DFT results

GeSi4 (R-3m), -0.75% uniaxial strain along [1-100] / DFT (PBE) / mean atomic volume 20.9 Å3/atom
La$_3$NbO$_7$ (Cmcm) / LDA (VWN) / direction-averaged hole mass m$_h$ (harmonic mean) 2.118 m_e
LiZnAuSn (F-43m) / DFT (PBEsol) / formation energy -0.27 eV per atom
Pr$_5$NiPb$_3$ (P6$_3$/mcm) / DFT (PBE) / formation energy -0.51 eV per atom
CaMnSe$_3$ (I4/m) / DFT (PBE) (remark: not the ground state; doubtful: the cell's symmetry or starting geometry may have kept it from a lower structure) / magnetic moment per atom 0.00 μ_B/atom
BiFe$_2$SbO$_6$ (Cm) / vdW-DF / maximum local spin moment 3.981 μ_B
La3Si2 (P4/mbm) / DFT-LDA / mean atomic volume 26.1 Å3/atom
Sr$_2$PbZrO$_6$ (Fm$\bar{3}$m), pressurized to 5 GPa / SCAN / mean atomic volume 14.3 Å3/atom
ordered Sn$_{0.25}$Si$_{0.25}$Ge$_{0.5}$ (P3m1), (0001) in-plane biaxial strain of +1.6% / DFT-LDA / mean atomic volume 25.1 Å3/atom
CoNiGeSi (P2$_1$), -1.5% biaxial (100) strain at constant perpendicular cell length / DFT-LDA / computed VBM–CBM gap 0.00 eV
ordered InP$_{0.5}$Sb$_{0.5}$ (P$\bar{4}$m2) / PBEsol+D3(BJ) / lowest q = 0 optical phonon frequency ν$_{opt}$ (minus sign if imaginary) 43.37 cm^-1
ordered NbAs$_{0.125}$P$_{0.875}$ (C2), +1.5% biaxial (001) strain at constant perpendicular cell length / PET-MAD-S 1.6 (machine-learned potential) / energy relative to the unstrained structure 9.095 meV atom⁻¹ / average of the two in-plane principal stresses (tension taken as positive) 5.872 GPa
Ge$_4$Si$_3$C (Pm) / rev-vdW-DF2 / density of states within about 0.2 eV of the Fermi energy 0.136 states/eV per atom
10H-ZnS (P63mc) / PBEsol+D3(BJ) / direction-averaged hole mass m$_h$ (harmonic mean) 0.399 m_e [observed: ZnS (phase not stated): hole mass = 0.59 m_e]
ordered AlP$_{0.5}$As$_{0.5}$ (Cm) / PET-OMat-S (machine-learned potential) / B$_0$ 74 GPa
manganous sulfide (P6$_3$/mmc), pressurized to 3 GPa / DFT (PBE) / magnetic moment per atom 0.00 μ_B/atom
HgSnAsBi (R3m), pressurized to 2 GPa / DFT (PBE) / ΔV/V$_0$ -4.761 %
zinc blende aluminium arsenide (F$\bar{4}$3m), [111] axis strained by -3%, remaining dimensions unchanged / DFT-LDA / computed E$_g$^dir 1.708 eV [observed: unstrained AlAs (zincblende, F-43m): smallest direct gap = 3.02 eV (300 K, earlier measurement quoted from literature)]
B$_2$NP (P3m1) / GFN1-xTB (tight binding) / computed VBM–CBM gap 0.00 eV
AuSn$_8$Sb (C222), -2.4% biaxial (001) strain at constant perpendicular cell length / r2SCAN meta-GGA / energy relative to the unstrained structure 10.79 meV atom⁻¹ / average of the two in-plane principal stresses (tension taken as positive) -2.883 GPa
In3PAs2 (C222) / HSE06 hybrid DFT (remark: doubtful: it includes the strain energy of another functional's geometry) / total-energy difference E − E(ordered C2221) 1.162 meV atom⁻¹
HfPtS4 (P2/m), +3% uniaxial strain along [100] / GW (G0W0@PBE) / computed E$_g$^dir 1.701 eV
FeBi2Se4, sheet, +6% biaxial strain in its plane / WC / density of states within about 0.2 eV of the Fermi energy 0.610 states/eV per atom / near-E$_F$ spin polarization -91.26 % / maximum local spin moment 3.321 μ_B
CaTi$_2$O$_4$ (Cmcm) / GFN1-xTB (tight binding) / mean atomic volume 7.5 Å3/atom [observed: volume = 10.87 Å³/atom (diffraction)]
TiTaNbC$_3$ (P$\bar{3}$m1), 33% unlike-species pairs, P$\bar{3}$m1 ordering / DFT (PBE) / mean atomic volume 10.9 Å3/atom
copper difluoride, 2D sheet, in the unit cell of AgF$_2$ / PBE+U / maximum local spin moment 0.824 μ_B
LaYAl$_2$S$_6$ (R32) / DFT (PBEsol) / lattice constant a 6.674 Å / lattice parameter c 15.14 Å / density 4.045 g cm⁻³ / mean distance to the closest neighbouring atom 2.449 Å / shortest Y–neighbor distance in the first coordination shell 2.681 Å / maximum first-shell bond length around yttrium 2.681 Å
YGaInN$_3$ (Cm) / GW (G0W0@PBE) / computed VBM–CBM gap 2.59 eV
clinoenstatite (magnesium metasilicate), (010) in-plane biaxial strain of +0.8% / r2SCAN meta-GGA / mean atomic volume 10.5 Å3/atom [observed: unstrained MgSiO3 (P21/c): volume = 10.39 Å³/atom (diffraction)]
Y$_3$Sc$_2$BN$_6$ (P3m1) / r2SCAN meta-GGA / computed E$_g$^dir 1.293 eV
CaF2-type nickel disilicide, uniaxial strain ε = -1.5% along [001] / DFT (PBEsol) / lowest q = 0 optical phonon frequency ν$_{opt}$ (minus sign if imaginary) 309.0 cm^-1
Ga3PAsSb (Imm2), +1.2% uniaxial strain along [001] / DFT (PBEsol) (remark: doubtful: the gap is so narrow that the bands may be inverted) / average electron effective mass 0.03 m_e